Computed values

RuFeCaO<sub>4</sub> [P6<sub>3</sub>mc, no. 186]
functional: r2SCAN+U
remark: the magnetic order is undecided
largest site-resolved magnetic moment: 3.78 Bohr magnetons
volume magnetization μ<sub>0M</sub>: 0.00 T

Al<sub>4</sub>Ge<sub>3</sub> [Amm2, no. 38]
functional: DFT-r2SCAN
density: 3.98 g cm⁻³
energy above the convex hull of competing phases: 23 meV/atom
cohesive energy: 3.69 eV per atom
total DOS at the Fermi energy: 0.25 per eV per atom

NiBiY<sub>2</sub>O<sub>6</sub> [P1, no. 1]
functional: r2SCAN+U+rVV10
energy above the convex hull of competing phases: 56 meV/atom

FeTlI<sub>3</sub> [Pnma, no. 62]
functional: r2SCAN+U+rVV10
density: 6.31 g cm⁻³
energy above the convex hull of competing phases: -8 meV/atom

Sc<sub>2</sub>FeTe<sub>4</sub> [P2/m, no. 10]
functional: r2SCAN+rVV10
cell volume per atom: 26.9 Å³/atom

GeB<sub>2</sub>Se<sub>5</sub> [P-1, no. 2]
functional: r2SCAN+rVV10
calculated E<sub>g</sub> (direct): 1.86 eV

berlinite (aluminum phosphate) [P3<sub>1</sub>21, no. 152]
functional: a fit to the RPA's screening (on r2SCAN's bands)
range-separation parameter μ: 1.38 Å⁻¹

ordered Ti<sub>2</sub>MnIn<sub>0.5</sub>Al<sub>0.5</sub> [P-4m2, no. 115]
functional: DFT-r2SCAN
compression modulus: 100 GPa

TiPb<sub>2</sub>O<sub>3</sub> [P2<sub>1</sub>/m, no. 11]
functional: r2SCAN+U+rVV10
density: 8.73 g cm⁻³
energy above the convex hull of competing phases: 41 meV/atom
total DOS at the Fermi energy: 0.11 per eV per atom

phosphorus trifluoride (PF<sub>3</sub>) [P2<sub>1</sub>2<sub>1</sub>2<sub>1</sub>, no. 19]
functional: r2SCAN+rVV10
calculated E<sub>g</sub> (direct): 5.94 eV

VAl<sub>2</sub>Si<sub>2</sub>O<sub>8</sub> [P-3, no. 147]
functional: r2SCAN+U
calculated E<sub>g</sub> (direct): 2.91 eV

pentaniobium trisilicide (Nb<sub>5</sub>Si<sub>3</sub>) [I4/mcm, no. 140]
functional: DFT-r2SCAN
formation energy: -0.74 eV per atom
experiment: formation enthalpy = -108 kcal/mol, or -0.585 eV/atom (298 K)

MoScN<sub>2</sub> [P6<sub>3</sub>mc, no. 186]
functional: DFT-r2SCAN
cell volume per atom: 10.7 Å³/atom

RhMg<sub>2</sub>H<sub>4</sub> [Immm, no. 71]
functional: the RPA on the volume (on r2SCAN's orbitals)
RPA equilibrium volume: 10.56 Å³/atom

NiTh5N4 [Cmcm]
functional: DFT-r2SCAN
compression modulus: 155 GPa

Au<sub>4</sub>NiS<sub>3</sub> [Pm, no. 6]
functional: r2SCAN+rVV10
magnetization M: 0.00 Bohr magnetons per atom

Ba2MgIrO6 [Fm-3m]
functional: DFT-r2SCAN
density: 7.40 g cm⁻³
energy above the convex hull of competing phases: -64 meV/atom
cohesive energy: 5.29 eV per atom

Sn<sub>3</sub>CuFe<sub>2</sub>Hf<sub>3</sub> [P-62m, no. 189], double counting: fixed, bands: pbesol, kelvin: 600
functional: PBEsol+DMFT at 600 K with a fixed double counting
magnetic-ion share of the DMFT DOS at the gap edge where that share is smaller (0 if gapless or if a wide band sets the gap): 0.00 %

BiLi<sub>5</sub>O [P2<sub>1</sub>2<sub>1</sub>2<sub>1</sub>, no. 19]
functional: DFT-r2SCAN
density: 4.04 g cm⁻³
energy above the convex hull of competing phases: 18 meV/atom
cohesive energy: 3.05 eV per atom

CrRu3Si2 [P-3m1]
functional: DFT-r2SCAN
formation energy: -0.57 eV per atom

arsenic triselenide (As<sub>2</sub>Se<sub>3</sub>) [C2/m, no. 12], (20-3)-oriented surface
functional: r2SCAN+D4
surface energy σ: 0.20 J/m^2

B6P [Cmce]
functional: r2SCAN+rVV10
magnetization M: 0.00 Bohr magnetons per atom

CuKTe [P6<sub>3</sub>/mmc, no. 194]
functional: DFT-r2SCAN
cell volume per atom: 28.6 Å³/atom
experiment: volume = 28.57 Å³/atom (diffraction)

CrCl(101) slab [I4/mmm, no. 139]
functional: DFT-r2SCAN
remark: perhaps lowered by a distortion
surface energy σ: 0.05 J/m^2